First-principles data

* RbKAuSb in P2_1/m, No. 11, Ba replacing Rb, 1 in every 8 substituted: HSE06 hybrid DFT (remark: doubtful: it includes the strain energy of another functional's geometry) ΔE_sub 0.08 eV
* RuAg2Zn5 in C2/m, No. 12, Cu replacing Zn (next to 4 Ru and 8 Zn), 1 in every 20 substituted: vdW-DF-cx electronic density of states near the Fermi level (within about 0.4 eV) 0.344 states/eV per atom
* HgZnS2 (0 1 0) surface in Pna2_1, No. 33, 15.9 Å thick film: r2SCAN+SOC (remark: doubtful: it includes the strain energy of another functional's geometry) surface energy σ 0.33 J/m2
* K2LaO6At in Fm-3m, No. 225: r2SCAN meta-GGA theoretical direct gap Eg,dir 1.398 eV
* LiVSe2 (11-20) surface in R3m, No. 160, 10.1 Å thick film: SCAN+rVV10 theoretical electronic band gap 0.56 eV
* Hg2Zn3S5 (1 0 0) surface in Imm2, No. 44, 5.9 Å thick film: HSE06 hybrid DFT E_vac − E_VBM 6.48 eV
* HgGaSbTe in R3m, No. 160: PET-OMAD-S (machine-learned potential) lowest ω_opt(Γ) (< 0 if imaginary) 24.25 cm⁻¹
* Ni2Cu13 in P-1, neutral C interstitial, 30-atom cell, Cu-rich: r2SCAN meta-GGA E_f 2.22 eV
* HfZrGe2O8 in P-1, No. 2: r2SCAN meta-GGA electron effective mass m* 0.51 m_e
* SnAl4O7 in Pmn21, Au substituting for Sn, 1 in 4: HSE06 hybrid DFT ΔE_sub 4.51 eV
* In3Ga2As2Sb3 in C2, Se substituting for As (next to 4 In), 1 in 6: r2SCAN meta-GGA lattice constant a 6.242 Å, b lattice parameter 31.08 Å, cell length c 4.437 Å, ⟨dNN⟩ (dopant site, 4-fold coordination) 2.776 Å, change in cell volume per atom 1.019 %
* ZnAlNO in Pca2_1, No. 29: DFT (PBEsol) electron effective mass m* 0.28 m_e
* scheelite LaNbO4 (1 0 1) surface, 4.9 Å thick film: r2SCAN meta-GGA theoretical direct gap Eg,dir 4.901 eV; vs measured: bulk LaNbO4 (monoclinic fergusonite, C2/c): band gap 4.35 eV (powder, UV-vis diffuse reflectance)
* Hg3Zn2Te5 in F222, As substituting for Te (site 2 of 3), 1 in 15: r2SCAN meta-GGA lattice constant a 6.305 Å, b lattice parameter 6.304 Å, cell length c 32.21 Å, ⟨dNN⟩ (dopant site, 4-fold coordination) 2.572 Å, change in cell volume per atom -1.700 %
* AuCu2Sn3 (11-20) surface in R-3, No. 148, 3.6 Å thick film: r2SCAN meta-GGA average distance from each atom to its closest neighbor 2.593 Å, film thickness (nucleus to nucleus) 2.302 Å, minimum atomic pair distance r_min 2.547 Å
* Pd8In2Bi in P4/mmm, No. 123, neutral In self-interstitial, calculated in a cell of 33 atoms: r2SCAN meta-GGA electronic density of states near the Fermi level (within about 0.4 eV) 0.332 states/eV per atom
* MgCd2SeTe2 in P3m1, Sb substituting for Te (site 4 of 4), 1 in 12: r2SCAN meta-GGA (remark: doubtful: the moment doesn't fit the electron count, so bands are partly filled on this k-mesh) M_tot per cell 0.556 μB, largest atomic spin magnetic moment 0.139 μB
* Ta4Co3IrGe4 in Pm: r2SCAN meta-GGA average nearest-neighbor distance around Co (CN = 4) 2.365 Å, average nearest-neighbor distance around Ir (CN = 4) 2.462 Å
* CsAuTe in Pmma, (001) surface, 14.5 Å film: r2SCAN+D4+SOC (remark: doubtful: it includes the strain energy of another functional's geometry) surface energy σ 0.14 J/m2
* K3TeH in Pm-3m, No. 221, neutral H self-interstitial, 40-atom cell, chemical potentials of the pure elements: PET-OMat-S (machine-learned potential) E_f 1.63 eV
* Y3GaAl3N7 in Cm, No. 8: HSE06 hybrid DFT atomic volume 13.4 A^3/atom
* Zr3Co2Ga4 in C2/m, No. 12: r2SCAN meta-GGA lattice constant a 9.998 Å, b lattice parameter 4.069 Å, cell length c 7.761 Å, volumetric mass density 7.512 g cm⁻³, average distance from each atom to its closest neighbor 2.475 Å, β angle of the conventional unit cell 110.1 deg
* double perovskite Ba2YSbO6: HSE06 hybrid DFT theoretical largest Eg near the Fermi energy 5.724 eV, theoretical electronic gap between occupied and empty levels 5.724 eV
* MgLaAu4Zn2 in R-3m, No. 166, neutral Mg vacancy, calculated in a cell of 32 atoms: SOGGA11 electronic density of states near the Fermi level (within about 0.4 eV) 0.433 states/eV per atom
* Sc6SnSe5 in C2/m, neutral Se vacancy (site 1 of 3), 36-atom cell, from the pure elements: r2SCAN meta-GGA E_f 4.11 eV
* PdCuZnAl (1 1 0) surface in P4mm, No. 99, 10.7 Å thick film: TASK electronic density of states near the Fermi level (within about 0.2 eV) 0.302 states/eV per atom
* BaSO4 in Pnma, (100) surface, 13.3 Å film: optB88-vdW (remark: doubtful: it includes the strain energy of another functional's geometry) surface energy σ 0.93 J/m2
* CuIn3 in P2_1/m, No. 11: optPBE-vdW electronic density of states near the Fermi level (within about 0.2 eV) 0.381 states/eV per atom
* Sc5ZrRu6 in C2/m, No. 12, Y replacing Sc (site 3 of 3), 1 in every 10 substituted: HSE06 hybrid DFT ΔE_sub 0.75 eV
* WAlO4 in C2/m, No. 12, Na replacing Al, 1 in every 6 substituted: HSE06 hybrid DFT (remark: doubtful: it includes the strain energy of another functional's geometry) ΔE_sub 3.85 eV
* Zr6VTe2 in P-62m, Br substituting for Te, 16.7% Br: PBEsol+DMFT long-time d-shell moment in the paramagnet (maximum over sites) 0.302 μB, maximum equal-time d-shell moment 1.929 μB
* SrCu2SiS4 in I-42m: SG4 (remark: doubtful: it includes the strain energy of another functional's geometry) formation energy per atom -0.85 eV atom⁻¹